Calculated properties

## cubic double perovskite NbAlSr2O6
revPBE results
ΔHf: -2.81 eV per atom

## C15 Rh2Gd
BEEF-vdW, with its ensemble's spread results
ΔHf: -0.72 eV per atom
observed: formation enthalpy = -196 kJ/mol, or -0.678 eV per atom (give or take 0.017, by direct synthesis calorimetry)

## ScSI (space group Pmmn)
vdW-DF2 results
ΔHf: -1.76 eV per atom

## LaB6 (space group Pm-3m)
RPBE results
ΔHf: -0.55 eV per atom
observed: formation enthalpy = -400.4 kJ/mol (298 K, solution calorimetry in Pt)

## orthorhombic LaFeO3 (space group Pnma)
LAK results
ΔHf: -2.86 eV per atom
observed: formation enthalpy = -2.848 eV/atom (298 K)

## K4Si23 (space group Pm-3n)
BLYP results
ΔHf: 0.04 eV per atom

## trirutile Ta2ZnO6
DFT-PBEsol results
ΔHf: -2.58 eV per atom

## SnP2S6 (space group R3)
PBE0 results
ΔHf: -0.33 eV per atom

## YVO4 (space group I41/amd)
DFT-PBE results
ΔHf: -3.05 eV per atom

## rhodochrosite (MnCO3)
revPBE+D3 results
remark: D3 may have made this false
ΔHf: -1.46 eV per atom
observed: formation enthalpy = -213.9 kcal/mol (crystalline)

## AlB2-type TaB2
PET-OMat (a learned potential that was trained on PBE), at its own relaxed structure and not DFT's results
ΔHf: -0.64 eV per atom
observed: formation enthalpy = -209.3 kJ/mol (298 K)

## SbSBr (space group Pnma)
HSE06+D3 results
ΔHf: -0.49 eV per atom